Simulation summary

NiCs<sub>2</sub>As<sub>2</sub> (Cmcm) was studied in r²SCAN+rVV10, where its electric field gradient V<sub>zz</sub> at Ni equals -4.84 ×10²¹ V/m², its asymmetry parameter η of the Ni EFG tensor equals 0.30, its abs(C<sub>Q</sub>) for Ni equals 18.9 MHz, its highest pure quadrupole resonance frequency of nickel equals 9.62 MHz, its electric field gradient V<sub>zz</sub> at As equals 18.3 ×10²¹ V/m² and its asymmetry parameter η of the As EFG tensor equals 0.06.
Within r²SCAN+U, Fe<sub>5</sub>Gd<sub>3</sub>O<sub>12</sub> (Ia-3d) is found to have an electric field gradient V<sub>zz</sub> at Gd of 7.78 ×10²¹ V/m², an asymmetry parameter η of the Gd EFG tensor of 0.83, an abs(C<sub>Q</sub>) for Gd of 239 MHz, a highest pure quadrupole resonance frequency of gadolinium of 132 MHz, an electric field gradient V<sub>zz</sub> at O of 3.22 ×10²¹ V/m² and an asymmetry parameter η of the O EFG tensor of 0.69.
Within r²SCAN+U, BaCo<sub>3</sub>P<sub>4</sub>O<sub>14</sub> (P2<sub>1</sub>/c) is found to have an electric field gradient V<sub>zz</sub> at Ba of 6.98 ×10²¹ V/m², an asymmetry parameter η of the Ba EFG tensor of 0.62, an abs(C<sub>Q</sub>) for Ba of 39.8 MHz and a highest pure quadrupole resonance frequency of barium of 21.2 MHz.
Within r²SCAN, Al<sub>2</sub>Fe<sub>3</sub>La (P6/mmm) is found to have an electric field gradient V<sub>zz</sub> at Al of -3.03 ×10²¹ V/m², an asymmetry parameter η of the Al EFG tensor of 0.00, an abs(C<sub>Q</sub>) for Al of 10.7 MHz and a highest pure quadrupole resonance frequency of aluminum of 3.22 MHz.
Zn<sub>2</sub>La<sub>2</sub>N<sub>3</sub> (C2/m) was studied in r²SCAN, where its electric field gradient V<sub>zz</sub> at La equals -12.7 ×10²¹ V/m², its asymmetry parameter η of the La EFG tensor equals 0.32, its abs(C<sub>Q</sub>) for La equals 63.1 MHz, its highest pure quadrupole resonance frequency of lanthanum equals 13.4 MHz, its electric field gradient V<sub>zz</sub> at Zn equals 4.62 ×10²¹ V/m² and its asymmetry parameter η of the Zn EFG tensor equals 0.08.
Cd<sub>2</sub>Ag<sub>2</sub>RbCl<sub>7</sub> (I4/mmm) was studied in r²SCAN+rVV10, where its electric field gradient V<sub>zz</sub> at Cd equals -4.67 ×10²¹ V/m² and its asymmetry parameter η of the Cd EFG tensor equals 0.00.
Ag<sub>2</sub>CaF<sub>5</sub> (Pbcn) was studied in r²SCAN, where its electric field gradient V<sub>zz</sub> at Ag equals 6.46 ×10²¹ V/m², its asymmetry parameter η of the Ag EFG tensor equals 0.72, its electric field gradient V<sub>zz</sub> at Ca equals 1.70 ×10²¹ V/m², its asymmetry parameter η of the Ca EFG tensor equals 0.51, its abs(C<sub>Q</sub>) for Ca equals 1.68 MHz and its highest pure quadrupole resonance frequency of calcium equals 0.350 MHz.
Within r²SCAN, Mg<sub>5</sub>Sc (P4/mmm) is found to have an electric field gradient V<sub>zz</sub> at Sc of 2.01 ×10²¹ V/m², an asymmetry parameter η of the Sc EFG tensor of 0.00, an abs(C<sub>Q</sub>) for Sc of 10.7 MHz and a highest pure quadrupole resonance frequency of scandium of 2.29 MHz.
Within r²SCAN, ZnPt<sub>3</sub>Y<sub>2</sub>Si<sub>4</sub> (P-4m2) is found to have an electric field gradient V<sub>zz</sub> at Y of 3.75 ×10²¹ V/m², an asymmetry parameter η of the Y EFG tensor of 0.27, an electric field gradient V<sub>zz</sub> at Zn of -3.23 ×10²¹ V/m², an asymmetry parameter η of the Zn EFG tensor of 0.00, an abs(C<sub>Q</sub>) for Zn of 9.53 MHz and a highest pure quadrupole resonance frequency of zinc of 2.86 MHz.
Within r²SCAN+U, CrZnO<sub>3</sub> (C2/c) is found to have an electric field gradient V<sub>zz</sub> at Zn of -1.88 ×10²¹ V/m², an asymmetry parameter η of the Zn EFG tensor of 0.20, an abs(C<sub>Q</sub>) for Zn of 5.54 MHz and a highest pure quadrupole resonance frequency of zinc of 1.65 MHz.
Within r²SCAN, RhAg<sub>2</sub>TlF<sub>6</sub> (R-3) is found to have an electric field gradient V<sub>zz</sub> at Tl of 4.65 ×10²¹ V/m², an asymmetry parameter η of the Tl EFG tensor of 0.00, an electric field gradient V<sub>zz</sub> at Ag of 8.23 ×10²¹ V/m², an asymmetry parameter η of the Ag EFG tensor of 0.00, an electric field gradient V<sub>zz</sub> at Rh of -1.81 ×10²¹ V/m² and an asymmetry parameter η of the Rh EFG tensor of 0.00.
Within r²SCAN, Rh<sub>4</sub>Dy<sub>3</sub>Ge<sub>13</sub> (Pm-3n) is found to have an electric field gradient V<sub>zz</sub> at Rh of 2.44 ×10²¹ V/m² and an asymmetry parameter η of the Rh EFG tensor of 0.00.
Within r²SCAN+rVV10, C<sub>14</sub>H<sub>15</sub>NOS (Pc) is found to have an electric field gradient V<sub>zz</sub> at O of 14.9 ×10²¹ V/m², an asymmetry parameter η of the O EFG tensor of 0.62, an abs(C<sub>Q</sub>) for O of 9.20 MHz, a highest pure quadrupole resonance frequency of oxygen of 2.59 MHz, an electric field gradient V<sub>zz</sub> at N of -7.56 ×10²¹ V/m² and an asymmetry parameter η of the N EFG tensor of 0.31.
Within r²SCAN, BaCaGaGe (Amm2) is found to have an electric field gradient V<sub>zz</sub> at Ba of 3.80 ×10²¹ V/m², an asymmetry parameter η of the Ba EFG tensor of 0.90, an abs(C<sub>Q</sub>) for Ba of 21.7 MHz, a highest pure quadrupole resonance frequency of barium of 12.2 MHz, an electric field gradient V<sub>zz</sub> at Ca of 1.97 ×10²¹ V/m² and an asymmetry parameter η of the Ca EFG tensor of 0.59.
Within r²SCAN+U, WCrInO<sub>6</sub> (P-31c) is found to have an electric field gradient V<sub>zz</sub> at In of -0.67 ×10²¹ V/m², an asymmetry parameter η of the In EFG tensor of 0.00, an abs(C<sub>Q</sub>) for In of 12.5 MHz, a highest pure quadrupole resonance frequency of indium of 2.09 MHz, an electric field gradient V<sub>zz</sub> at Cr of -0.30 ×10²¹ V/m² and an asymmetry parameter η of the Cr EFG tensor of 0.00.
Within r²SCAN, K2LiAl3F12 (R-3m) is found to have an electric field gradient V<sub>zz</sub> at K of 0.41 ×10²¹ V/m², an asymmetry parameter η of the K EFG tensor of 0.00, an abs(C<sub>Q</sub>) for K of 0.595 MHz, a highest pure quadrupole resonance frequency of potassium of 0.297 MHz, an electric field gradient V<sub>zz</sub> at Li of 0.056 ×10²¹ V/m² and an asymmetry parameter η of the Li EFG tensor of 0.00.
Y4CS3 (Cmmm) was studied in r²SCAN, where its electric field gradient V<sub>zz</sub> at C equals 0.13 ×10²¹ V/m² and its asymmetry parameter η of the C EFG tensor equals 0.48.
MnCuRb<sub>2</sub>S<sub>4</sub> (Fddd) was studied in r²SCAN+rVV10, where its electric field gradient V<sub>zz</sub> at S equals -7.02 ×10²¹ V/m², its asymmetry parameter η of the S EFG tensor equals 0.83, its abs(C<sub>Q</sub>) for S equals 11.8 MHz and its highest pure quadrupole resonance frequency of sulfur equals 6.53 MHz.
rutile MgF2 (P42/mnm) was studied in r²SCAN, where its electric field gradient V<sub>zz</sub> at Mg equals 0.70 ×10²¹ V/m², its asymmetry parameter η of the Mg EFG tensor equals 0.23, its abs(C<sub>Q</sub>) for Mg equals 3.38 MHz, its highest pure quadrupole resonance frequency of magnesium equals 1.00 MHz, its electric field gradient V<sub>zz</sub> at F equals -4.72 ×10²¹ V/m² and its asymmetry parameter η of the F EFG tensor equals 0.31. Experimentally, it has a field gradient asymmetry of 0.32 (for Mg, at the Mg site, by nuclear magnetic resonance, on a powder) and a quadrupole coupling of 3.51 MHz (for Mg, for ²⁵Mg, by nuclear magnetic resonance, on a powder).
Within r²SCAN+rVV10, CsHoMgCl6 (P312) is found to have an electric field gradient V<sub>zz</sub> at Cs of -5.89 ×10²¹ V/m², an asymmetry parameter η of the Cs EFG tensor of 0.00, an abs(C<sub>Q</sub>) for Cs of 0.489 MHz, a highest pure quadrupole resonance frequency of cesium of 0.105 MHz, an electric field gradient V<sub>zz</sub> at Mg of -0.133 ×10²¹ V/m² and an asymmetry parameter η of the Mg EFG tensor of 0.00.
In<sub>3</sub>PdY (Pnma) was studied in r²SCAN, where its electric field gradient V<sub>zz</sub> at Y equals 3.89 ×10²¹ V/m², its asymmetry parameter η of the Y EFG tensor equals 0.38, its electric field gradient V<sub>zz</sub> at Pd equals 1.73 ×10²¹ V/m², its asymmetry parameter η of the Pd EFG tensor equals 0.59, its abs(C<sub>Q</sub>) for Pd equals 27.6 MHz and its highest pure quadrupole resonance frequency of palladium equals 7.82 MHz.
NiCu<sub>3</sub>S<sub>4</sub> (I-42m) was studied in r²SCAN, where its electric field gradient V<sub>zz</sub> at Ni equals -0.09 ×10²¹ V/m², its asymmetry parameter η of the Ni EFG tensor equals 0.85, its abs(C<sub>Q</sub>) for Ni equals 0.336 MHz, its highest pure quadrupole resonance frequency of nickel equals 0.187 MHz, its electric field gradient V<sub>zz</sub> at S equals 2.22 ×10²¹ V/m² and its asymmetry parameter η of the S EFG tensor equals 0.15.
Cd4TeSeS2 (I-42m) was studied in r²SCAN+rVV10, where its electric field gradient V<sub>zz</sub> at Cd equals 1.58 ×10²¹ V/m², its asymmetry parameter η of the Cd EFG tensor equals 0.81, its electric field gradient V<sub>zz</sub> at Te equals 4.70 ×10²¹ V/m², its asymmetry parameter η of the Te EFG tensor equals 0.00, its electric field gradient V<sub>zz</sub> at Se equals 7.36 ×10²¹ V/m² and its asymmetry parameter η of the Se EFG tensor equals 0.00.
WTaRbO<sub>6</sub> (Ima2) was studied in r²SCAN, where its electric field gradient V<sub>zz</sub> at Rb equals 1.87 ×10²¹ V/m², its asymmetry parameter η of the Rb EFG tensor equals 0.38, its abs(C<sub>Q</sub>) for Rb equals 6.04 MHz, its highest pure quadrupole resonance frequency of rubidium equals 3.10 MHz, its electric field gradient V<sub>zz</sub> at Ta equals -13.3 ×10²¹ V/m² and its asymmetry parameter η of the Ta EFG tensor equals 0.34.